Calculated properties

When InBAsSb (R3m, no. 160) is calculated with PET-OMAD-S (machine-learned potential), the formation energy is 0.22 eV/atom.
When SrO (Fm-3m) is measured, the formation enthalpy is -592 kJ/mol (298 K, Kubaschewski thermochemical tables). We ran r2SCAN on B1 strontium monoxide and found that its formation energy is -3.01 eV/atom.
When ordered Sn₀.₂₅Si₀.₇₅O₂ (Pmm2, no. 25) is calculated with r2SCAN (remark: doubtful: it includes the strain energy of another functional's geometry), the formation energy is -2.47 eV/atom.
When Ni₅Hf (F-43m, no. 216) is calculated with PBE (remark: doubtful: it includes the strain energy of another functional's geometry), the formation energy is -0.30 eV/atom.
When RuRe (R-3m, no. 166) is calculated with PBEsol, the formation energy is 0.05 eV/atom.
We ran PBEsol+D3(BJ) on ordered AgGaSe₁.₅Te₀.₅ (P3m1, no. 156) (remark: doubtful: it includes the strain energy of another functional's geometry) and found that its formation energy is 0.07 eV/atom.
We ran PBE on InAuO (Cmme) (remark: doubtful) and found that its formation energy is -0.32 eV/atom.
We ran LDA on Al₃Cu (C2/m, no. 12) and found that its formation energy is -0.07 eV/atom.
We ran r2SCAN on Ru₂RhTa (P4/mmm, no. 123) (remark: doubtful: it includes the strain energy of another functional's geometry) and found that its formation energy is -0.35 eV/atom.
When TaSiAs (P4/nmm, no. 129) is calculated with PBEsol, the formation energy is -0.58 eV/atom.
We ran LDA on gold dioxide (I4₁/amd, no. 141) and found that its formation energy is 0.13 eV/atom.
In experiments on HgCa (Pm-3m), the formation enthalpy is -114 kJ/mol (298 K, Knudsen effusion mass spectrometry). We ran r2SCAN on CsCl-type HgCa (remark: doubtful: it includes the strain energy of another functional's geometry) and found that its formation energy is -0.59 eV/atom.